orthorhombic TlF (Pbcm): theory against experiment

### Formation energy
| source | value | notes |
|---|---|---|
| expt. | -324.7 kJ/mol, or -1.683 eV/atom | formation enthalpy, 298 K |
| expt. | -325 kJ/mol, or -1.68 eV/atom | formation enthalpy, 298 K |
| expt. | -327 kJ/mol, or -1.69 eV/atom | formation enthalpy, orthorhombic, 298 K |
| expt. | -324.6 kJ/mol, or -1.682 eV/atom | formation enthalpy, 298 K |
| optB86b-vdW | -1.785 eV/atom | calculated |
| r²SCAN | -1.889 eV/atom | calculated |
| HSEsol | -1.698 eV/atom | calculated |
| rev-vdW-DF2 | -1.78 eV/atom | calculated |

### Volume
| source | value | notes |
|---|---|---|
| expt. | 21.68 Å³/atom | diffraction |
| r²SCAN | 21.89 Å³/atom | calculated |
| optB86b-vdW | 21.49 Å³/atom | calculated |
| HSEsol | 21.53 Å³/atom | calculated |
| rev-vdW-DF2 | 21.95 Å³/atom | calculated |

### Cohesive energy
| source | value | notes |
|---|---|---|
| expt. | 582 kJ/mol, or 3.02 eV per atom | heats of formation |
| r²SCAN | 3.36 eV/atom | calculated |